At the DFT (r2SCAN) level, a neutral F interstitial in ZrP2O6F2 [P-3] (periodic cell with 33 atoms) shows a calculated gap between filled and empty levels of 0.034 eV. According to DFT (LDA), PbMn2Cl6 [P-31m] (remark: doubtful) has a mean electron effective mass of 1.32 electron masses. At the DFT (r2SCAN) level, the (10-11) surface plane of CuAl4 [R-3m] (thickness t = 4.9 Å) (remark: doubtful) shows a density of states within about 0.2 eV of the Fermi level of 0.326 states/eV per atom. According to vdW-DF, a Sb-on-Te substitution (site 1 of 2) in Cd4HgS3Te2 [Cm] (substituted fraction x = 1/6) (remark: doubtful: it includes the strain energy of another functional's geometry) has a substitution energy of 1.43 eV. At the DFT-PBEsol level, a Ni-on-Pt substitution (next to 6 Y) in Y6Pt13Ga4 [Im-3m] (substituted fraction x = 1/26) shows a density of states within about 0.4 eV of the Fermi level of 0.397 states/eV per atom. At the DFT-PBEsol level, MgHgZn2S4 [R3m] shows a hole mass (harmonic mean over directions) of 0.449 m_e, a shear modulus (Hill average) of 22.64 GPa, a Young's modulus (Hill average) of 60.98 GPa, an elastic constant C11 of 97.88 GPa and an elastic constant C12 of 51.78 GPa. According to DFT-PBEsol, Hf3TiRu2 [Amm2] has a volume of 17.1 Å³ per atom. At the DFT-PBEsol level, a S-on-N substitution (site 2 of 6) in Hf4Ti3CN6 [R3m] (16.7% S doping) shows a density of states within about 0.4 eV of the Fermi level of 0.380 states/eV per atom. According to PET-MAD-S 1.6 (machine-learned potential), WMo6 [I4/mmm] has a volume of 15.8 Å³ per atom. At the hybrid DFT (HSE06) level, zirconium germanate [I41/amd] (remark: doubtful: two programs disagree under PBEsol) shows a calculated band gap of 6.42 eV. At the DFT-PBEsol level, CdC4N2H4Cl2 [C2/m] shows a volume of 13.0 Å³ per atom. When it is measured, the volume is 12.78 Å³/atom (295 K, diffraction). According to MACE-MPA-0 (machine-learned potential), In2Ti2O7 [C2/m] (remark: without LO-TO splitting) has a highest zone-center phonon frequency of 811 cm⁻¹. According to sX-LDA, Tl2CdGeSe4 [I-42m] has a calculated band gap of 1.00 eV. In the lab, it shows a band gap of 1.52 eV (polycrystal, 300 K, optical absorption). According to mBEEF, the (010) surface plane of zinc metastannate [Pnc2] (thickness t = 15.6 Å) has an ionization potential of 6.31 eV. According to r2SCAN+rVV10, Al2PAs [Pmn21] has a calculated smallest direct gap of 1.965 eV. According to DFT (r2SCAN), Al substituting for Pt (site 2 of 2) in RhPt4Cu7 [P-3m1] (25% Al) has a density of states within about 0.4 eV of the Fermi level of 0.543 states/eV per atom.